Calculated properties

* ZnSi$_{7}$P$_{2}$ (No. 160): DFT-HSE06 calculated E$_{g}$ 0.00 eV
* Mg3CdPo4 (Pmn21): r2SCAN+rVV10 average volume per atom 36.7 Å³/atom
* MnTe2 (P-3m1): DFT-r2SCAN average volume per atom 27.3 Å³/atom; vs observed: MnTe2 (Pa-3): volume = 27.89 Å³/atom (diffraction)
* cadmium arsenide CdAs$_{4}$ (No. 92), temperature: 300, bands: hse06, carriers: holes, doping: 19: AMSET without the carriers' screening of phonons (r2SCAN's bands fitted to HSE06's, with spin-orbit coupling) μ$_{p}$ at 300 K from AMSET 32 cm2/V·s, μ$_{h}$ (AMSET, 300 K, second-best axis) 32 cm2/V·s, ratio of POP to total scattering rate for holes in the pristine crystal at T = 300 K 99 %, intrinsic hole–polar-phonon scattering rate at 300 K 60.8 per ps, hole mobility at p = 10¹⁹ cm⁻³ and 300 K (AMSET) 29 cm2/V·s, p-type conductivity at p = 10¹⁹ cm⁻³ and 300 K (AMSET) 47 S/cm
* ordered Ge$_{0.5}$Si$_{0.5}$O$_{2}$ (No. 65), temperature: 300: DFT-r2SCAN lattice thermal conductivity along the most conductive direction at 300 K (BTE, r2SCAN) 68.05 W m⁻¹ K⁻¹, isotropic average of the lattice thermal conductivity tensor at 300 K without isotopic disorder (phonon Boltzmann equation, r2SCAN meta-GGA) 54.76 W m⁻¹ K⁻¹, four-phonon contribution to the total scattering rate of heat-carrying phonons at 300 K (BTE, r2SCAN) 2.3 %, Λ$_{50}$ at 300 K (phonon BTE, r2SCAN) 64.1 nm, κ$_{ph}$,a (300 K, r2SCAN BTE) 40.56 W m⁻¹ K⁻¹, b-axis lattice thermal conductivity at 300 K from the Boltzmann transport equation with r2SCAN 48.32 W m⁻¹ K⁻¹
* ordered In$_{0.5}$Ga$_{0.5}$Te (No. 160), temperature: 600, bands: hse06, carriers: electrons, doping: 19: phonons at Γ and the response to a field (r2SCAN+rVV10) zero-frequency dielectric constant ε(0) given to AMSET 10.9, effective energy of the polar optical phonons 22 meV
* wurtzite aluminium phosphide, carriers: holes: a model fitted to full electron-phonon transport (PBEsol, on bands fitted to HSE06's, with spin-orbit coupling) peak directionally averaged thermoelectric power factor for holes, predicted by a model fit to full matrix elements 14 μW/(cm K²)
* MnAl$_{2}$O$_{4}$ (manganese aluminum oxide) (No. 62): Boltzmann equation in r2SCAN+U relative contribution of phonon coherences to the lattice thermal conductivity at 300 K (BTE, r2SCAN+U) 6.42 %, mean relative phonon linewidth at 300 K (BTE, r2SCAN+U) 1.55 %
* RuGaAl intermetallic (No. 43), temperature: 300: DFT-r2SCAN c-axis lattice thermal conductivity at 300 K from the Boltzmann transport equation with r2SCAN 9.73 W m⁻¹ K⁻¹, increase in κ$_{L}$ from natural abundance to isotopically pure at 300 K in r2SCAN 2.5 %
* AuBe$_{2}$ intermetallic (No. 194), (10-10) surface plane: DFT-r2SCAN surface energy γ 1.56 J/m2
* V2MoSi (P42/mmc), (221) surface: DFT-r2SCAN surface energy γ 2.95 J/m2
* magnesium niobium boride MgNbB$_{4}$ (No. 191): DFT-PBEsol formation enthalpy -0.50 eV atom⁻¹
* RbNaHgSnTe4 (I-4): DFT-r2SCAN average volume per atom 38.9 Å³/atom
* LiGa$_{2}$ intermetallic (No. 180), (22-43) surface plane: DFT-r2SCAN workfunction 3.73 eV
* Cu4Ga5Al (P-3m1): DFT-r2SCAN root mean square Fermi velocity 9.59 10⁵ m/s, plasma frequency along the a axis 7.28 eV, plasma frequency along the b axis 7.28 eV, plasma frequency ω$_{p}$ along c 7.05 eV
* kyanite (Al$_{2}$SiO$_{5}$), temperature: 300: DFT-HSE06 κ$_{L}$ along c at 300 K (HSE06, phonon BTE) 23.06 W m⁻¹ K⁻¹; vs observed: thermal conductivity = 14.2 W/(m K) (kyanite, polycrystal, 298 K)
* chalcopyrite zinc germanium nitride, temperature: 300: DFT-HSE06 κ$_{L}$ along c at 300 K (HSE06, phonon BTE) 70.60 W m⁻¹ K⁻¹
* MgAl$_{38}$SiSb$_{40}$ (No. 111): r2SCAN+rVV10 density 4.22 g cm⁻³, cohesive energy per atom 3.47 eV atom⁻¹, density of states at the Fermi level 0.109 per eV per atom
* bismuth vanadium oxide Bi$_{24}$V$_{2}$O$_{41}$ (No. 16): DFT-r2SCAN density 8.81 g cm⁻³, energy above the lowest-energy combination of other phases -9 meV/atom, cohesive energy per atom 4.14 eV atom⁻¹
* Ga$_{5}$O$_{3}$(BO$_{3}$)$_{3}$ (No. 167): DFT-HSE06 net spin moment 0.00 μB per atom
* vanadium tungsten oxide VWO$_{4}$ (No. 65), double counting: fixed, bands: r2scan, kelvin: 600, wavelength: 633: r2SCAN+DMFT at 600 K with no U on the anions and a fixed double counting, paramagnetic, from the conductivity under 0.5 eV (remark: as a metal, which may be false) ħω_p (DMFT, σ(ω) integrated from 0 to 0.5 eV) 2.52 eV
* K$_{3}$HTe (No. 221), temperature: 900, bands: hse06, carriers: holes, doping: 19: strained cells' stresses (r2SCAN) longitudinal (P-wave) modulus fed into AMSET 34 GPa
* protactinium lead carbide Pa$_{2}$PbC (No. 164): DFT-r2SCAN formation enthalpy -0.35 eV atom⁻¹
* AlSbO$_{4}$ (aluminum antimonate) (No. 60): DFT-r2SCAN net spin moment 0.00 μB per atom
* titanium niobium carbide TiNb$_{2}$C$_{3}$ (No. 12): DFT-r2SCAN average volume per atom 10.9 Å³/atom
* zinc beryllium oxide ZnBeO$_{2}$ (No. 122), temperature: 300, mass of: Be, mass: 65.4: Boltzmann equation in r2SCAN, with Be's mass set to 65.4 off-diagonal share of the phonon thermal conductivity at 300 K from r2SCAN Boltzmann transport with one atomic species assigned a different mass 1.36 %, 4-phonon to total scattering rate ratio τ$_{4ph}$⁻¹/τ$_{tot}$⁻¹ for heat-carrying modes with one element's mass rescaled (phonon BTE, r2SCAN, 300 K) 4.3 %, mean free path above which phonons carry half of the heat at 300 K (Boltzmann transport equation, r²SCAN, altered mass for one element) 139.0 nm, BTE-calculated LTC along the a axis at 300 K using r2SCAN with one element assigned a different mass 31.73 W m⁻¹ K⁻¹, b-axis lattice thermal conductivity at 300 K (BTE, r2SCAN) with the atomic mass of one element changed 31.73 W m⁻¹ K⁻¹, κ$_{L}$ along c at 300 K (r2SCAN BTE, mass of one atomic species changed) 26.00 W m⁻¹ K⁻¹
* Ti$_{3}$BeB$_{4}$C (No. 38), (130) surface plane: DFT-r2SCAN surface energy γ 3.11 J/m2
* ScAlTeO$_{6}$ (No. 149), (10-12) surface plane: DFT-r2SCAN (remark: may be polar) surface energy γ 1.69 J/m2
* BeCN$_{2}$ (No. 9): rev-vdW-DF2 formation enthalpy -0.60 eV atom⁻¹
* BaLaHfIrS6 (P21): HSEsol calculated direct band gap 1.79 eV, calculated band gap including spin-orbit coupling 1.58 eV, density 6.52 g cm⁻³, energy above the lowest-energy combination of other phases 111 meV/atom
* 3R-silver aluminum oxide: r2SCAN+rVV10 density 6.36 g cm⁻³, energy above the lowest-energy combination of other phases -60 meV/atom, cohesive energy per atom 5.37 eV atom⁻¹
* Ca4TlSn3 (P4/mmm): DFT-r2SCAN formation enthalpy -0.62 eV atom⁻¹